Computed values

hybrid DFT (HSE06) run on VCu [P4/mmm], lattice parameters set to VPt values (remark: without LO-TO splitting) finished: highest-frequency Γ mode without LO–TO splitting = 217 cm⁻¹
DFT (r2SCAN) run on LaPtSbO₆ [P312], -1.6% biaxial strain parallel to (0001) (remark: without LO-TO splitting) finished: highest-frequency Γ mode without LO–TO splitting = 687 cm⁻¹
DFT (r2SCAN) run on scheelite lanthanum niobate (remark: without LO-TO splitting) finished: highest-frequency Γ mode without LO–TO splitting = 807 cm⁻¹ [measured: LaNbO4 (monoclinic fergusonite, C2/c): highest zone-centre phonon = 803.4 cm⁻¹ (powder, 300 K, Raman spectroscopy)]
DFT (r2SCAN) run on Sn₃Ge₈Si [P3m1] (remark: without LO-TO splitting) finished: highest-frequency Γ mode without LO–TO splitting = 371 cm⁻¹
PET-OMAD-S (machine-learned potential) run on TaTi3CN [Imm2] (remark: without LO-TO splitting) finished: highest-frequency Γ mode without LO–TO splitting = 731 cm⁻¹
DFT (r2SCAN) run on Li2BiSbO4 [P2/m] (remark: without LO-TO splitting) finished: highest-frequency Γ mode without LO–TO splitting = 443 cm⁻¹
MACE-MPA-0 (machine-learned potential) run on ordered CdSn₀.₅Si₀.₅P₂ [I-42m], lattice parameters set to Cd₂SnSiAs₄ values (remark: without LO-TO splitting) finished: highest-frequency Γ mode without LO–TO splitting = 323 cm⁻¹
DFT (r2SCAN) run on Au₂AgNiIn₂ [C2], +2% biaxial strain parallel to (010) (remark: without LO-TO splitting) finished: highest-frequency Γ mode without LO–TO splitting = 205 cm⁻¹
PET-OMat-S (machine-learned potential) run on GdCuO₂ [P6₃/mmc] (remark: without LO-TO splitting) finished: highest-frequency Γ mode without LO–TO splitting = 698 cm⁻¹
SevenNet-0 (machine-learned potential) run on Lu₂C₃N₆ [C2/m] (remark: without LO-TO splitting) finished: highest-frequency Γ mode without LO–TO splitting = 2142 cm⁻¹ [measured: Lu2C3N6 (R-3c): highest zone-centre phonon = 2080 cm⁻¹ (infrared)]
r2SCAN+rVV10 run on Na2MoBr6 [R-3] (remark: without LO-TO splitting) finished: highest-frequency Γ mode without LO–TO splitting = 225 cm⁻¹
hybrid DFT (HSE06) run on Hf₂CuSn [P4/mmm] (remark: without LO-TO splitting) finished: highest-frequency Γ mode without LO–TO splitting = 191 cm⁻¹
MACE-MPA-0+D3(BJ) (machine-learned potential) run on Ag₂Zn₂TeO₆ [C2/m] (remark: without LO-TO splitting) finished: highest-frequency Γ mode without LO–TO splitting = 623 cm⁻¹
MACE-MPA-0+D3(BJ) (machine-learned potential) run on Cs₂ZrSe₃ [Cmcm] (remark: without LO-TO splitting) finished: highest-frequency Γ mode without LO–TO splitting = 285 cm⁻¹
DFT (r2SCAN) run on ilmenite-type sodium manganese trichloride, +1.5% biaxial strain parallel to (11-20) (remark: without LO-TO splitting) finished: highest-frequency Γ mode without LO–TO splitting = 240 cm⁻¹
PET-MAD-S 1.6 (machine-learned potential) run on CdHg₅S₂Se₄ [P1], +1% biaxial strain parallel to (001), zero out-of-plane strain (remark: without LO-TO splitting) finished: highest-frequency Γ mode without LO–TO splitting = 247 cm⁻¹